When GeSn₂N₄ [Pm, #6] is calculated with PET-OMAD-S (machine-learned potential), the lowest optical phonon at the zone centre (negative if imaginary) is -143.2 cm⁻¹.
We ran PBE on a sheet of InCr2FeO4Cl4 (remark: not the ground state; doubtful) and found that its work function is 6.0 eV.
We ran rev-vdW-DF2 on W₄Ta [R3̄m, #166] and found that its density of states within about 0.2 eV of the Fermi level is 0.395 states/eV per atom.
When a 2D form of MoSSe (+2% uniaxial strain in its plane, at right angles to a shortest lattice vector, other dimensions held) is calculated with PBE, the computed band gap is 1.6 eV.
We ran PBE+U on Ba₂CoO₃ [C2/c, #15] and found that its lattice constant a is 5.862 Å, its lattice constant b is 11.53 Å, its lattice constant c is 12.60 Å and its β of the conventional cell is 93.40 °.
We ran PET-OMat-S (machine-learned potential) on ordered Sn₀.₆Ge₀.₂Si₀.₂ [R3m, #160] (-2% biaxial strain in the (0001) plane) and found that its volume is 30 Å³ per atom.
When WNiSi [Amm2, #38] (at 12 GPa) is calculated with PBEsol, the lattice constant a is 7.503 Å, the lattice constant b is 4.726 Å, the lattice constant c is 7.917 Å, the density is 12.80 g/cm³, the mean distance to the nearest neighbour is 2.386 Å and the shortest distance from Ni to its first shell of neighbours is 2.222 Å.
When CoBi₂GeO₆ [R3, #146] (-1.5% biaxial strain in the (0001) plane) is calculated with LDA, the volume is 11 Å³ per atom.
In experiments on Cs2PdF6 (Fm-3m), the volume is 20.25 Å³/atom (diffraction). When Cs₂PdF₆ [Fm3̄m, #225] is calculated with LDA, the volume is 18 Å³ per atom.
When PdTeSe [P3m1, #156] (+3% biaxial strain in the (0001) plane) is calculated with PBE+D3(BJ), the density of states within about 0.2 eV of the Fermi level is 0.453 states/eV per atom, the energy relative to the unstrained cell is 13.82 meV/atom and the mean in-plane stress, positive in tension is 3.411 GPa.
When ordered InP₀.₂Sb₀.₈ [R3m, #160] is calculated with PBE, the volume is 34 Å³ per atom.
We ran LDA on ordered Hf₀.₅Ti₀.₅O₂ [I4̄m2, #119] (+2.4% biaxial strain in the (001) plane) and found that its computed smallest direct gap is 2.399 eV.
We ran PBEsol on a 2D form of ordered W₀.₅Mo₀.₅Te₂ (+1.5% uniaxial strain in its plane, at right angles to a shortest lattice vector, other dimensions held) and found that its mean distance to the nearest neighbour is 2.709 Å, its height between the outermost atoms is 3.592 Å, its shortest distance from W to its first shell of neighbours is 2.712 Å and its longest distance from W to its first shell of neighbours is 2.718 Å.
When Ti₄WCN₄ [P3m1, #156] is calculated with PBE, the computed band gap is 0.0 eV.
We ran PET-OMat-S (machine-learned potential) on La2CdSn [Amm2] and found that its volume is 32 Å³ per atom.
When B2 RuTi is calculated with PBE, the density of states within about 0.2 eV of the Fermi level is 0.272 states/eV per atom, the mean Fermi velocity is 6.324 10⁵ m/s, the shear modulus (Hill average) is 108.1 GPa, the Young's modulus (Hill average) is 277.8 GPa, the elastic constant C11 is 414.1 GPa and the elastic constant C12 is 114.9 GPa.
We ran PET-OMat-S+D3(BJ) (machine-learned potential) on InGa₅P₆ [Cm, #8] (+3% biaxial strain in the (001) plane) and found that its energy relative to the unstrained cell is 14.39 meV/atom and its mean in-plane stress, positive in tension is 3.556 GPa.
When SrCdO₂ [P4/mmm, #123] is calculated with PBEsol, the volume is 15 Å³ per atom.
When dolomite-type BaB₂TiO₆ [R3̄, #148] is calculated with PW91, the computed band gap is 2.4 eV.
We ran PBE on Li₆ZnO₄ [P4₂/nmc, #137] (+1% biaxial strain in the (001) plane) and found that its strain normal to the (001) plane is -0.484 %.
When HgZn3S3Se [P3m1] (+1% uniaxial strain along [1-100]) is calculated with MACE-MPA-0 (machine-learned potential), the energy relative to the unstrained cell is 0.460 meV/atom and the uniaxial stress, positive in tension is 0.652 GPa.
When ordered Bi₂Se₀.₅Te₂.₅ [Cm, #8] is calculated with PBE+D3(BJ), the volume is 32 Å³ per atom.
When chalcopyrite NaPN₂ [I4̄2d, #122] (-2.4% biaxial strain in the (001) plane, other dimensions held) is calculated with PBEsol, the static dielectric constant is 9.
When WReO₆ [P4/mmm, #123] is calculated with PBEsol, the volume is 14 Å³ per atom.